* Tl2PBi (I-42d): MACE-MPA-0 (machine-learned potential) lowest optical phonon at the zone centre (negative if imaginary) 16.80 cm⁻¹
* tetragonal YScGa<sub>2</sub>O<sub>4</sub>Se<sub>2</sub> (I4mm): SevenNet-0 (machine-learned potential) bulk modulus 87 GPa
* tetragonal Au<sub>2</sub>CuPS<sub>4</sub> (I-4): r²SCAN+D3(BJ) (remark: without LO-TO splitting) top optical phonon 453 cm⁻¹
* monoclinic CaGeCl<sub>4</sub> (C2/m): DFT-r2SCAN (remark: doubtful: it includes the strain energy of another functional's geometry) energy of formation -1.76 eV per atom
* monoclinic ordered Ga<sub>0.75</sub>Al<sub>0.25</sub>P (Pm): MACE-MPA-0 (machine-learned potential) energy of formation -0.47 eV per atom
* PbHgS2 (Amm2), on the lattice of PbSnS2: r²SCAN+rVV10 calculated band gap 0.00 eV
* stannite-type copper zinc tin selenide, +1% equibiaxial strain in (110): DFT (LDA) calculated band gap 0.00 eV [measured: unstrained Cu2ZnSnSe4 (tetragonal (kesterite or stannite), I-4): band gap = 0.93 eV (300 K, spectroscopic ellipsometry)]
* trigonal AlBP<sub>2</sub> (P3m1), under uniaxial strain of +1.5% in the [1-100] direction: PET-OMAD-S (machine-learned potential) mean lattice thermal conductivity at 300 K 52.57 W/(m K), lattice thermal conductivity across the c axis at 300 K 55.37 W/(m K), lattice thermal conductivity along the c axis at 300 K 46.97 W/(m K), mean lattice thermal conductivity at 300 K with a single isotope of each element 53.27 W/(m K)
* cubic Mn<sub>3</sub>ZnC (Pm-3m): MS-B86bl density of states within about 0.2 eV of the Fermi level 0.454 states/eV per atom, spin polarisation near the Fermi level -8.03 %, largest spin moment on one atom 3.248 μB [measured: ordered moment = 1.3 μB (powder, for Mn, 295 K, neutron diffraction)]
* monoclinic In<sub>2</sub>BNP<sub>2</sub> (Cm), under uniaxial strain of -1.5% in the [001] direction: DFT-r2SCAN volume 17.0 Å³ per atom
* rhombohedral BaPbI (R-3m): rev-vdW-DF2 bulk modulus 17 GPa
* La2AgAl7 (P4mm): DFT-HSE06 bulk modulus 77 GPa